B2 W0.5Mo0.5, started as P4/mmm | PET-OMat-S (machine-learned potential) | shear modulus (Hill average): 133.7 GPa | Young's modulus (Hill average): 344.6 GPa | elastic constant C11: 474.5 GPa | elastic constant C12: 171.6 GPa | elastic constant C44: 122.9 GPa | energy relative to the CsCl type structure: 0.00 meV/atom
TaVN2 (Pmm2), -3% uniaxial strain along [100], other dimensions held | DFT-PBE | lowest optical phonon at the zone centre (negative if imaginary): 237.9 cm⁻¹
lithium silver chloride (LiAgCl2) (R-3m), -3% uniaxial strain along [0001] | r2SCAN+rVV10 | volume: 18.6 Å³/atom
potassium platinum nickel hydride (K4PtNiH4) (P4/mmm), -3% uniaxial strain along [110] | DFT-PBEsol | mean transverse strain: 0.517 %
niobium monophosphide (P-6m2), -0.75% biaxial strain in the (0001) plane | DFT-PBEsol | volume: 15.4 Å³/atom
manganese disilicide (I4/mmm) | DFT (LDA) | energy of formation: -0.38 eV/atom
lanthanum copper indium oxide (LaCu2InO4) (C2/m), -1% biaxial strain in the (001) plane | HSE03 | calculated smallest direct gap: 2.285 eV
Ge2InSbTe5 (R3m) | DFT (LDA) (remark: doubtful) | density of states within about 0.2 eV of the Fermi level: 0.235 states/eV per atom
molybdenum vanadium silicide (MoVSi2) (Cmmm), on the lattice of TiVSi2 | DFT-PBE | mean distance to the nearest neighbour: 2.532 Å | mean distance from the Mo site to its 12 nearest neighbours: 2.741 Å
BiSbSe2Te (R3m), +2.4% biaxial strain in the (0001) plane | PET-OMAD-S+D3(BJ) (machine-learned potential) (remark: without LO-TO splitting) | top optical phonon: 175 cm-1; vs observed: unstrained BiSbSe2Te (R3m): highest zone-centre phonon = 186.6 cm⁻¹ (5 K, polarised Raman scattering)
barium titanium lead oxide (Ba3Ti2PbO9) (Amm2) | DFT (r2SCAN) (remark: doubtful: it includes the strain energy of another functional's geometry) | energy of formation: -2.86 eV/atom
tantalum niobium nitride (TaNb2N3) (C2/m), at 7.5 GPa | DFT-PBE | density of states within about 0.4 eV of the Fermi level: 0.402 states/eV per atom
L12 Fe3Pt (Pm-3m), +1.2% biaxial strain in the (001) plane | DFT (r2SCAN) | density of states within about 0.2 eV of the Fermi level: 0.880 states/eV per atom | mean Fermi velocity: 3.319 10⁵ m/s | spin polarisation near the Fermi level: -73.27 % | largest spin moment on one atom: 3.008 μB; vs observed: unstrained Fe3Pt (Pm-3m): ordered moment = 2.7 μB (for Fe)
ordered Hf0.25Ti0.75Si (Pmmm) | DFT (r2SCAN) | density of states within about 0.2 eV of the Fermi level: 0.518 states/eV per atom
ordered ZrGe0.5Si0.5O4 (I-4) | DFT (r2SCAN) | calculated band gap: 4.52 eV
Sn7ZnO8 (Pmm2), -1.5% biaxial strain in the (001) plane | PET-OMat-S+D3(BJ) (machine-learned potential) | volume: 16.8 Å³/atom
InGa3Te2Se2 (P3m1), -1.5% biaxial strain in the (0001) plane | PBE+D3(BJ) | energy relative to the unstrained cell: 3.390 meV/atom | mean in-plane stress, positive in tension: -1.289 GPa
GePbC2 (R3m) | DFT-PBE | density: 6.932 g/cm³ | mean distance to the nearest neighbour: 1.858 Å | lattice constant a: 3.350 Å | lattice constant c: 22.46 Å | mean distance from the Pb site to its 3 nearest neighbours: 2.608 Å
gold antimonide (Au5Sb) (R32), -0.8% biaxial strain in the (0001) plane | LAK | calculated band gap: 0.00 eV
Al2NP (P-4m2) | DFT-PBE | density: 2.747 g/cm³ | mean distance to the nearest neighbour: 2.106 Å | lattice constant a: 3.553 Å | lattice constant c: 9.477 Å | mean distance from the Al site to its 4 nearest neighbours: 2.150 Å
FeNiTe2 (P-3m1), -1.2% biaxial strain in the (11-20) plane | DFT-PBEsol | lattice constant a: 3.870 Å | lattice constant c: 5.155 Å | density: 9.080 g/cm³ | mean distance to the nearest neighbour: 2.554 Å | shortest distance from Te to its first shell of neighbours: 2.547 Å | longest distance from Te to its first shell of neighbours: 2.629 Å
Co (Fm-3m) | revPBE | volume: 11.1 Å³/atom; vs observed: volume = 11.13 Å³/atom (diffraction)
Nd2Li3Ag intermetallic (R-3m), +1% uniaxial strain along [0001] | DFT-PBEsol | net moment: 1.46 μB/atom
LaCaBi intermetallic (I4/mmm) | SevenNet-0 (machine-learned potential) | bulk modulus: 33 GPa
gallium aluminum antimonide (GaAl2Sb3) (P3m1), +1.2% uniaxial strain along [0001] | PET-OMAD-S (machine-learned potential) | energy relative to the unstrained cell: 1.122 meV/atom | uniaxial stress, positive in tension: 1.039 GPa
CoNiGeSi (P2_1), +2.4% uniaxial strain along [010] | PET-OMAD-S (machine-learned potential) | energy relative to the unstrained cell: 3.145 meV/atom | uniaxial stress, positive in tension: 3.524 GPa
BaScSiH (P-6m2) | PET-OMat-S (machine-learned potential) | volume: 22.7 Å³/atom
sodium manganese zinc arsenide (Na2MnZnAs2) (P-4m2) | DFT-PBE | net moment: 0.00 μB/atom
SnSi4Ge5 (I-4), -1.6% uniaxial strain along [001] | DFT (r2SCAN) | volume: 22.4 Å³/atom
TaSbO5 (I4mm) | DFT-PBE (remark: without LO-TO splitting) | top optical phonon: 982 cm-1
lithium osmium iron nitride (Li2OsFeN6) (R-3) | DFT (LDA) | net moment: 0.01 μB/atom
ScInN2 (R-3m), +1.6% biaxial strain in the (0001) plane | DFT-PBE | calculated smallest direct gap: 2.341 eV